DFT-PBEsol gives HfZrSi2O8 (space group I-4m2) (-1.2% uniaxial strain along [100]) a volume of 10.7 Å³/atom.
DFT-PBEsol gives Cd3Se3O10 (space group P21) (-1.5% biaxial strain in the (010) plane) a volume of 14.1 Å³/atom. As measured, unstrained Cd3Se3O10 (P21) has a volume of 14.24 Å³/atom (293 K, diffraction).
PET-OMat-S+D3(BJ) (machine-learned potential) predicts that perovskite LuCrO₃ (pressurized to 9 GPa) (remark: not the ground state) has a volume of 10.3 Å³/atom.
DFT-PBE gives thortveitite-type Mg₂As₂O₇ (biaxially strained by -1% in the (001) plane) a volume of 12.2 Å³/atom. In the lab, unstrained Mg2As2O7 (C2/m) shows a volume of 11.77 Å³/atom (diffraction).
GFN1-xTB (tight binding) gives Bi1 Te1 (space group P3̄m1, no. 164) (biaxially strained by -1% in the (0001) plane) a volume of 30.8 Å³/atom. When unstrained Bi1 Te1 (P-3m1) is measured, the volume is 33.94 Å³/atom (diffraction).
RPBE predicts that BaSrTi2O6 (space group P4/mmm) (-2.4% uniaxial strain along [100]) has a volume of 12.7 Å³/atom.
GFN1-xTB (tight binding) predicts that CSi9 (space group Imm2) has a volume of 19.4 Å³/atom.
DFT-PBEsol gives Br1 Fe1 Ni1 Sb1 (space group P3m1, no. 156) a volume of 17.4 Å³/atom.